DFT results

ZnAlBO4 (space group I-4), -0.8% biaxial strain in the (001) plane by vdW-DF3-opt1 => volume per atom 10.1 Å3/atom
HfPtS2Se2 (space group #8) by rev-vdW-DF2 => volume per atom 21.8 Å3/atom
CoPt (space group #166) by DFT-PBEsol => volume per atom 13.1 Å3/atom [experimental value: CoPt (P4/mmm): volume = 13.34 Å³/atom (diffraction)]
HfZr3H8 (space group I4/mmm) by OFR2 => volume per atom 8.9 Å3/atom
B2NP (space group I-42d) by vdW-DF-cx => volume per atom 8.7 Å3/atom
Sr2Cd3O5 (space group Cmmm) by DFT (r2SCAN) => volume per atom 15.9 Å3/atom
La2O2Se (space group I4/mmm), -1% biaxial strain in the (001) plane by MS1 => volume per atom 20.4 Å3/atom [experimental value: unstrained La2O2Se (P-3m1): volume = 20.44 Å³/atom (diffraction)]
InAlPSb (space group #160) by HISS => volume per atom 27.0 Å3/atom
In2STe2 (space group Imm2) by DFT-PBEsol => volume per atom 31.7 Å3/atom
Ag2Rh5 (space group #139), +1% uniaxial strain parallel to [001] by DFT (r2SCAN) => volume per atom 14.7 Å3/atom
LiZn2AlS4 (space group #121) by DFT (r2SCAN) => volume per atom 19.6 Å3/atom
PdNi2AgSn2 (space group #65) by HSE12s => volume per atom 17.8 Å3/atom
rock-salt LaSe (space group #225) by DFT-PBEsol => volume per atom 27.3 Å3/atom [experimental value: volume = 27.60 Å³/atom (diffraction)]
Na2PdPtP2S8 (space group #69) by HSE12 => volume per atom 24.3 Å3/atom
ordered Ta0.5Nb1.5Ni (space group #38) by PET-MAD-S 1.6 (machine-learned potential) => volume per atom 15.5 Å3/atom
Ti7AlN2 (space group #225) by DFT (r2SCAN) => volume per atom 14.2 Å3/atom
Ti4C3N (space group #123) by MS0 => volume per atom 10.0 Å3/atom
ZrMo2SiC4 (space group #156) by HSE12 => volume per atom 12.7 Å3/atom
K2LiIrH6 (space group #164) by hybrid DFT (HSE06) => volume per atom 14.2 Å3/atom
Y2HfN3 (space group C2/m) by HSEsol => volume per atom 13.1 Å3/atom
CaTi2N3 (space group #71) by HSE03 => volume per atom 11.7 Å3/atom
VGe2 (space group #139) by rev-vdW-DF2 => volume per atom 14.6 Å3/atom
Sr2ScAgF8 (space group #139) by MS0 => volume per atom 14.7 Å3/atom
ScHfO (space group #129) by SevenNet-0 (machine-learned potential) => volume per atom 15.3 Å3/atom